DFT results

Task: estimate the r2SCAN result for Sr₂MgPd₄Sb₃ (#115) (+1.2% biaxial strain in the (100) plane).
Answer: lattice constant c 10.95 Å, density 7.107 g/cm³, mean distance to the nearest neighbour 2.825 Å, shortest distance from Pd to its first shell of neighbours 2.649 Å, longest distance from Pd to its first shell of neighbours 2.711 Å and strain normal to the (100) plane -0.951 %

Task: estimate the r2SCAN result for PdZrF6 (R-3) (at 6 GPa) (remark: doubtful: two programs disagree under PBEsol).
Answer: lattice constant c 14.69 Å

Task: estimate the r2SCAN result for CuGePSe (#160) (-0.75% biaxial strain in the (10-10) plane).
Answer: lattice constant c 18.91 Å, density 5.065 g/cm³, mean distance to the nearest neighbour 2.273 Å, shortest distance from Ge to its first shell of neighbours 2.351 Å, longest distance from Ge to its first shell of neighbours 2.422 Å and strain normal to the (10-10) plane 0.719 %

Q: What does PBEsol give for AgAuNiSb (#156) (remark: doubtful)?
A: The lattice constant c is 8.567 Å.

In experiments on unstrained FeGe2 (tetragonal, I4/mcm), the density is 7.7 g/cm³. In experiments on unstrained FeGe2 (C16 type, I4/mcm), a = 5.911, c = 5.001 Å.
Task: estimate the r2SCAN result for CuAl2-type iron digermanide (+1% uniaxial strain along [100]).
Answer: lattice constant c 4.902 Å, density 7.698 g/cm³, mean distance to the nearest neighbour 2.523 Å, shortest distance from Fe to its first shell of neighbours 2.451 Å, longest distance from Fe to its first shell of neighbours 2.568 Å and mean transverse strain -0.061 %

Measurements on CO2 (solid, Pa-3) find a density of 1.56 g/cm³ (solid).
Q: What does r2SCAN+D3(BJ) give for CO₂ (carbon dioxide) (#62)?
A: The lattice constant c is 3.650 Å, the density is 1.738 g/cm³ and the mean distance to the nearest neighbour is 1.160 Å.

Task: estimate the r2SCAN result for CsHAs2MoO9 (P21/c) (remark: doubtful: two programs disagree under PBEsol).
Answer: lattice constant c 9.831 Å and mean distance from the As site to its 4 nearest neighbours 1.694 Å

Experiment gives unstrained NbS2 (P63/mmc) a = 3.33, c = 11.95 Å (X-ray diffraction). Experiment gives unstrained NbS2 (hexagonal, P63/mmc) a density of 4.41 g/cm³.
Task: estimate the r2SCAN+D3(BJ) result for 2H-niobium disulphide (-2% uniaxial strain along [11-20]).
Answer: lattice constant c 11.96 Å, density 4.598 g/cm³, mean distance to the nearest neighbour 2.460 Å, shortest distance from S to its first shell of neighbours 2.460 Å, longest distance from S to its first shell of neighbours 2.474 Å and mean transverse strain 0.481 %

Task: estimate the r2SCAN result for Zr₅Se₄ (#87) (+2% uniaxial strain along [110]).
Answer: lattice constant c 3.644 Å, density 6.365 g/cm³, mean distance to the nearest neighbour 2.776 Å, shortest distance from Se to its first shell of neighbours 2.755 Å, longest distance from Se to its first shell of neighbours 2.893 Å and mean transverse strain -0.651 %

Q: What does r2SCAN+D3(BJ) give for Li2TeCl6 (P-31c) (remark: doubtful)?
A: The lattice constant c is 11.69 Å.

Q: What does HSE06 give for CsHI₂ (#140) (-0.5% uniaxial strain along [100])?
A: The lattice constant c is 9.949 Å, the density is 3.655 g/cm³, the mean distance to the nearest neighbour is 2.435 Å, the shortest distance from I to its first shell of neighbours is 1.908 Å, the longest distance from I to its first shell of neighbours is 1.908 Å and the mean transverse strain is 0.179 %.

Q: What does r2SCAN give for BaNiPdP4 (I-4m2) (-0.5% uniaxial strain along [100])?
A: The lattice constant c is 5.878 Å, the density is 5.405 g/cm³, the mean distance to the nearest neighbour is 2.392 Å, the shortest distance from Ba to its first shell of neighbours is 3.262 Å, the longest distance from Ba to its first shell of neighbours is 3.785 Å and the mean transverse strain is 0.274 %.

Task: estimate the PBEsol result for Li₂TaBiSe₆ (#148) (remark: doubtful).
Answer: lattice constant c 16.93 Å

Q: What does r2SCAN give for Sc₄PdCu₂Ga (#166) (-1% biaxial strain in the (11-20) plane)?
A: The lattice constant c is 22.57 Å, the density is 5.724 g/cm³, the mean distance to the nearest neighbour is 2.797 Å, the shortest distance from Cu to its first shell of neighbours is 2.790 Å, the longest distance from Cu to its first shell of neighbours is 3.313 Å and the strain normal to the (11-20) plane is 0.812 %.

Q: What does r2SCAN give for PdNi₃GeSi₃ (#146) (-2% uniaxial strain along [11-20])?
A: The lattice constant c is 8.243 Å, the density is 7.412 g/cm³, the mean distance to the nearest neighbour is 2.376 Å, the shortest distance from Pd to its first shell of neighbours is 2.456 Å, the longest distance from Pd to its first shell of neighbours is 2.932 Å and the mean transverse strain is 0.843 %.

Experiment gives unstrained Ca3NiMnO6 (K4CdCl6 type, R-3c) a = 9.096, c = 10.567 Å.
Task: estimate the r2SCAN result for Ca3NiMnO6 (R-3c) (-1.2% biaxial strain in the (11-20) plane) (remark: not the ground state).
Answer: lattice constant c 10.38 Å, density 4.408 g/cm³, mean distance to the nearest neighbour 2.036 Å, shortest distance from Ni to its first shell of neighbours 2.101 Å, longest distance from Ni to its first shell of neighbours 2.118 Å and strain normal to the (11-20) plane 0.810 %